Na2CuF4 (P21/c): theory against experiment

Volume
- calculated, GGA-PBE: 12.95 Å³/atom
- calculated, vdW-DF-C09: 12.19 Å³/atom
- calculated, r²SCAN: 12 Å³/atom
- calculated, PBE+D3(BJ): 12.38 Å³/atom
- calculated, r2SCAN+U+rVV10: 11.74 Å³/atom
- calculated, SevenNet-0 (machine-learned potential): 12.78 Å³/atom
- calculated, HSE06: 12.4 Å³/atom
- calculated, SevenNet-l3i5 (machine-learned potential): 12.8 Å³/atom
- calculated, r2SCAN+U: 11.96 Å³/atom
- calculated, MACE-MPA-0 (machine-learned potential): 13.08 Å³/atom
- calculated, vdW-DF: 13.34 Å³/atom
- calculated, GGA-PBEsol: 12.28 Å³/atom
- calculated, r2SCAN+rVV10: 11.78 Å³/atom
- calculated, CHGNet 0.3.0 (machine-learned potential): 12.76 Å³/atom
- measured: 12.26 Å³/atom (diffraction)

Bulk modulus
- calculated, r²SCAN: 53.9 GPa
- calculated, r2SCAN+U: 56 GPa
- calculated, r2SCAN+U+rVV10: 60 GPa
- measured: 46.1 GPa (neutron powder diffraction to 5 GPa)